First-principles data

| Crystal | Space group | System | Theory | Remark | Result |
|---|---|---|---|---|---|
| Zr4Ti3 (0001) surface | P6_3/m, hexagonal | - | r²SCAN | - | vacuum work function 4.2 eV |
| In5As3S3 | Pmm2 | (110) surface | r²SCAN | on (110), C next to In, H to S | r2SCAN energy of CH4 fragments coadsorbed on neighboring sites 0.25 eV |
| Sr3Mg7Sn4 | C2/m, monoclinic | - | r2SCAN+rVV10 | - | ρ 3.97 g/cm^3; energy relative to competing phases 31 meV per atom; cohesion energy 2.78 eV per atom; total DOS at the Fermi energy 0.30 per eV per atom |
| Hf2Al4C5 | R-3m, rhombohedral | pH: 7 | a Pourbaix diagram (r2SCAN, with tabulated energies of ions and oxides) | - | Gibbs free energy relative to the stable Pourbaix phases at 1.23 V and pH 7 6.52 eV per atom; proportion of atoms other than O and H forming aqueous or gaseous species at 1.23 V and pH 7 46 %; Pilling–Bedworth ratio for the O-containing solids formed at pH 7 and 1.23 V 2.0 |